Computed values

crystal  symmetry  case  functional  result  experiment
HfZrPd4  F-43m, no. 216  -  MACE-MPA-0 (machine-learned potential)  G_VRH 59.34 GPa; E_VRH 158.6 GPa; elastic constant C11 214.2 GPa; elastic constant C12 134.7 GPa; elastic constant C44 77.66 GPa; νH 0.336  -
Zn2STe  R3m, no. 160  -  PET-MAD-S 1.6 (machine-learned potential)  lowest optical phonon frequency at Γ (imaginary shown as negative) 38.95 1/cm  -
rocksalt InAs  Fm-3m, no. 225  (001)-plane biaxial strain: -2%  r2SCAN+SOC  computed band gap Eg 0.0 eV  unstrained InAs (zinc blende, F-43m): band gap = 0.42 eV
Ti3W5  Im-3m, no. 229  -  OFR2  mean atomic volume 16 Å^3/atom  -